1. sphalerite-type cadmium selenide: PET-MAD-S 1.6 (machine-learned potential) G_VRH 15.17 GPa, Young's modulus (Voigt–Reuss–Hill average) 41.17 GPa, elastic tensor component C11 59.84 GPa, elastic tensor component C12 42.15 GPa, elastic tensor component C44 21.76 GPa; vs measured: CdSe (F-43m): Young's modulus = 53 GPa (film, on GaSb (211)B substrate, nanoindentation); CdSe (P63mc): shear modulus = 15.3 GPa
2. In₄Ga₃P₆As (space group R3m): PET-OMat-S (machine-learned potential) G_VRH 34.69 GPa, Young's modulus (Voigt–Reuss–Hill average) 87.66 GPa, elastic tensor component C11 111.0 GPa, elastic tensor component C12 37.53 GPa, elastic tensor component C13 32.13 GPa, elastic tensor component C33 130.4 GPa
3. YNbC₂ (space group R3̄m): MACE-MPA-0 (machine-learned potential) G_VRH 120.9 GPa, Young's modulus (Voigt–Reuss–Hill average) 303.4 GPa, elastic tensor component C11 371.7 GPa, elastic tensor component C12 120.5 GPa, elastic tensor component C13 130.8 GPa, elastic tensor component C33 346.1 GPa
4. Ti₅Mo₂C₃N₄ (space group Cm): MACE-MPA-0 (machine-learned potential) G_VRH 166.9 GPa, Young's modulus (Voigt–Reuss–Hill average) 422.3 GPa, isotropic Poisson ratio (VRH) 0.265, longitudinal wave speed cL in a polycrystal 9.108 km s⁻¹, vt (polycrystal) 5.153 km s⁻¹, Debye temperature from elastic constants 795.3 K
5. SnGeO4 (space group Cmmm): MACE-MPA-0 (machine-learned potential) G_VRH 103.2 GPa, Young's modulus (Voigt–Reuss–Hill average) 262.2 GPa
6. AlNbC₂ (space group P6₃mc): PBEsol G_VRH 59.32 GPa, Young's modulus (Voigt–Reuss–Hill average) 158.2 GPa, elastic tensor component C11 291.0 GPa, elastic tensor component C12 168.8 GPa, elastic tensor component C13 118.9 GPa
7. Ta₃Al₂C₃Si₂ (space group R3m): PET-OMAD-S (machine-learned potential) G_VRH 96.25 GPa, Young's modulus (Voigt–Reuss–Hill average) 244.6 GPa, elastic tensor component C11 311.2 GPa, elastic tensor component C12 108.7 GPa, elastic tensor component C13 107.3 GPa, elastic tensor component C33 331.7 GPa
8. SnGe (space group F-43m), at 4 GPa: MACE-MPA-0 (machine-learned potential) G_VRH 24.45 GPa, Young's modulus (Voigt–Reuss–Hill average) 67.30 GPa, elastic tensor component C11 112.1 GPa, elastic tensor component C12 79.74 GPa, elastic tensor component C44 32.24 GPa
9. cubic aluminum phosphide: MACE-MPA-0 (machine-learned potential) G_VRH 44.38 GPa, Young's modulus (Voigt–Reuss–Hill average) 115.3 GPa, elastic tensor component C11 131.0 GPa, elastic tensor component C12 78.37 GPa, elastic tensor component C44 62.98 GPa, isotropic Poisson ratio (VRH) 0.300
10. RbCdF3 (space group Pm-3m), on the lattice of RbMnF3: PBEsol G_VRH 31.55 GPa, Young's modulus (Voigt–Reuss–Hill average) 87.00 GPa, elastic tensor component C11 223.2 GPa, elastic tensor component C12 67.67 GPa, elastic tensor component C44 15.45 GPa, maximum phonon frequency at Γ (simulation cell) 626.6 cm^-1; vs measured: unstrained RbCdF3 (Pm-3m): shear modulus = 25.7 GPa, C11 = 109.6 GPa, C12 = 37.3 GPa, C44 = 20.4 GPa
11. VHI (space group P63/mmc): PET-OMat-S (machine-learned potential) G_VRH 9.29 GPa, Young's modulus (Voigt–Reuss–Hill average) 25.80 GPa, elastic tensor component C11 59.54 GPa, elastic tensor component C12 56.07 GPa, elastic tensor component C13 2.69 GPa, elastic tensor component C33 106.0 GPa
12. Fe12Pt3Pd (space group I4/mmm): EAM (force field) G_VRH 40.04 GPa, Young's modulus (Voigt–Reuss–Hill average) 110.4 GPa, elastic tensor component C11 240.3 GPa, elastic tensor component C12 74.31 GPa, elastic tensor component C13 144.0 GPa, elastic tensor component C33 162.7 GPa
13. RuPdGe₂ (space group P2₁): MACE-MPA-0 (machine-learned potential) G_VRH 53.68 GPa, Young's modulus (Voigt–Reuss–Hill average) 140.7 GPa
14. GaAl₂As₃ (space group I4̄m2): GFN1-xTB (tight binding) G_VRH 28.46 GPa, Young's modulus (Voigt–Reuss–Hill average) 74.21 GPa
15. Co₂HfPt₂ (space group I4/mmm): MACE-MPA-0 (machine-learned potential) G_VRH 34.97 GPa, Young's modulus (Voigt–Reuss–Hill average) 99.12 GPa, elastic tensor component C11 228.2 GPa, elastic tensor component C12 214.1 GPa, elastic tensor component C13 160.1 GPa, elastic tensor component C33 266.1 GPa
16. CaNbO₂S (space group P4/mmm), using the SrNbO₂S cell parameters: MACE-MPA-0 (machine-learned potential) G_VRH 37.66 GPa, Young's modulus (Voigt–Reuss–Hill average) 101.8 GPa, elastic tensor component C11 265.9 GPa, elastic tensor component C12 76.78 GPa, elastic tensor component C13 47.11 GPa, elastic tensor component C33 184.5 GPa